Computed values

Q: What does hybrid DFT (HSE06) give for SrMnAs2 (I4/mmm) (at 1.5 GPa)?
A: The highest spin moment of any atom is 3.899 μ_B.

Q: What does hybrid DFT (HSE06) give for monoclinic Cl5MnSc (C2/c, #15) (magnetic moments in a 90° spiral)?
A: The highest spin moment of any atom is 4.286 μ_B and the E − E(FM start) is -0.762 meV per Mn atom.

Q: What does hybrid DFT (HSE06) give for hexagonal VTe2 (vanadium(IV) telluride) (P-6m2, #187) (ferromagnetic order)?
A: The highest spin moment of any atom is 1.486 μ_B.

Task: estimate the DFT-PBEsol result for cubic O3SrV (ε_[110] = +1%, uniaxial) (remark: doubtful).
Answer: highest spin moment of any atom 0.255 μ_B

Q: What does hybrid DFT (HSE06) give for monoclinic AlBaO6Ti2 (Cm, #8) (ε_[001] = -1%, uniaxial)?
A: The highest spin moment of any atom is 0.878 μ_B.

Task: estimate the DFT (r2SCAN) result for tetragonal CsMnO4Rb2 (I-4, #82).
Answer: highest spin moment of any atom 1.701 μ_B

Q: What does hybrid DFT (HSE06) give for cubic MoO2 (molybdenum(IV) oxide) (Pa-3, #205) (+2.4% shear, axes [001] and [110])?
A: The highest spin moment of any atom is 2.021 μ_B.

Task: estimate the optPBE-vdW result for NiAg2Cu4 (R3m) (remark: doubtful).
Answer: highest spin moment of any atom 0.000 μ_B

When Lu2O7V2 (Fd-3m) is measured, the ordered moment is 0.97 μB (powder, for V, 5 K, SQUID saturation moment per V).
Task: estimate the r2SCAN-L result for pyrochlore Lu2O7V2 (Fd-3m, #227) (antiferromagnetic order between adjacent (001) planes).
Answer: highest spin moment of any atom 0.922 μ_B and energy difference E − E_FM (reference initialized as FM) 14.59 meV per V atom

Task: estimate the mBJ result for tetragonal Ca2N2Ni (I4/mmm, #139) (+2.4% shear, axes [001] and [110]).
Answer: highest spin moment of any atom 1.218 μ_B

As measured, CaIrO6Sr2 (P21/c) has an ordered moment of 1.33 μB (for Ir, by neutron diffraction).
Task: estimate the hybrid DFT (HSE06) result for double perovskite CaIrO6Sr2 (remark: not the ground state; doubtful: differences from other cells or methods may come from unequal k-meshes, smearings or other settings).
Answer: highest spin moment of any atom 1.712 μ_B

As measured, LaMnGe (P4/nmm) has an ordered moment of 3.58 μB (for Mn, 2 K, neutron powder diffraction).
Task: estimate the DFT-PBEsol result for LaMnGe (Pmmn) (spins up-down-up-down).
Answer: highest spin moment of any atom 2.851 μ_B and E − E(FM start) -93.34 meV per Mn atom

Task: estimate the TASK result for cubic Ba2CoO6P (Fm-3m, #225) (antiferromagnetic order between adjacent (001) planes).
Answer: highest spin moment of any atom 2.963 μ_B

In experiments on MnSe2 (pyrite, Pa-3), the ordered moment is 5 μB (for Mn).
Task: estimate the hybrid DFT (HSE06) result for MnSe2 (P-3m1) (spins up-up-down).
Answer: highest spin moment of any atom 3.641 μ_B

In the lab, CuV2O6 (P-1) shows an ordered moment of 0.72 μB (for Cu, assuming one of two possible magnetic structures, extrapolated to 0 K, by neutron diffraction, on a powder).
Task: estimate the PBEsol+SOC result for CuV2O6 (P-1).
Answer: highest spin moment of any atom 0.563 μ_B and highest atom-resolved orbital moment m_L in absolute value 0.046 μ_B

Task: estimate the hybrid DFT (HSE06) result for rhombohedral KPrS2 (R-3m, #166).
Answer: highest spin moment of any atom 1.961 μ_B

Task: estimate the DFT-PBEsol result for cubic FeMn3Zn12 (Im-3m, #229) (remark: doubtful).
Answer: highest spin moment of any atom 2.613 μ_B

Q: What does LDA+U give for monoclinic C2N2NiSSe (Cm, #8) (magnetic moments in a 120° spiral)?
A: The highest spin moment of any atom is 1.373 μ_B.

Q: What does DFT (r2SCAN) give for monoclinic Co2O7Sb2Sr (C2, #5)?
A: The highest spin moment of any atom is 2.850 μ_B.

Task: estimate the HSE06+D3 result for CuAs2O6 (P-1) (-2.4% uniaxial strain along [010], other dimensions held).
Answer: highest spin moment of any atom 0.721 μ_B, total energy per atom referenced to zero strain 5.302 meV per atom and uniaxial normal stress (compression negative) -4.862 GPa

Q: What does DFT (r2SCAN) give for rhombohedral CrLaSe3 (R-3, #148)?
A: The highest spin moment of any atom is 3.109 μ_B.

Task: estimate the hybrid DFT (HSE06) result for layered perovskite O4Sr2V ((001) in-plane biaxial strain of +1.5%).
Answer: highest spin moment of any atom 1.027 μ_B

Q: What does vdW-DF-cx give for rhombohedral CdLa2MnO6 (R-3, #148)?
A: The highest spin moment of any atom is 2.593 μ_B.

Task: estimate the DFT (LDA) result for tetragonal Co2MnTa (P4/mmm, #123) (collinear up-up-down state).
Answer: highest spin moment of any atom 1.389 μ_B

Q: What does hybrid DFT (HSE06) give for trigonal Cd2MnO3 (P-3m1, #164)?
A: The highest spin moment of any atom is 4.570 μ_B.

Q: What does sX-LDA give for tetragonal Fe2MgMnN (P4/mmm, #123) ((001) in-plane biaxial strain of +1%)?
A: The highest spin moment of any atom is 3.922 μ_B.

Q: What does HSE12 give for cubic Ba2NiO6Pt (Fm-3m, #225)?
A: The highest spin moment of any atom is 1.767 μ_B.

Task: estimate the r2SCANh result for scheelite-type samarium orthoarsenate.
Answer: highest spin moment of any atom 4.927 μ_B

Experimentally, unstrained MnSO4 (orthorhombic, Cmcm) has an ordered moment of 4.8 μB (for Mn, 4.2 K).
Q: What does DFT (r2SCAN) give for orthorhombic MnSO4 (manganous sulfate) (Cmcm, #63) ((001) in-plane biaxial strain of -3.6%)?
A: The highest spin moment of any atom is 4.197 μ_B, the total energy per atom referenced to zero strain is 13.69 meV per atom and the average in-plane normal stress (+ tensile, − compressive) is -5.112 GPa.

Q: What does hybrid DFT (HSE06) give for orthorhombic ClFe2I5 (Amm2, #38)?
A: The highest spin moment of any atom is 3.727 μ_B.

Task: estimate the GAM result for monoclinic CoF5Lu (C2/c, #15).
Answer: highest spin moment of any atom 2.723 μ_B

Measurements on Cu2MnGeS4 (Pmn21) find an ordered moment of 4.3 μB (for Mn, neutron diffraction).
Q: What does SCAN give for Cu2MnGeS4 (I-42m)?
A: The highest spin moment of any atom is 4.318 μ_B.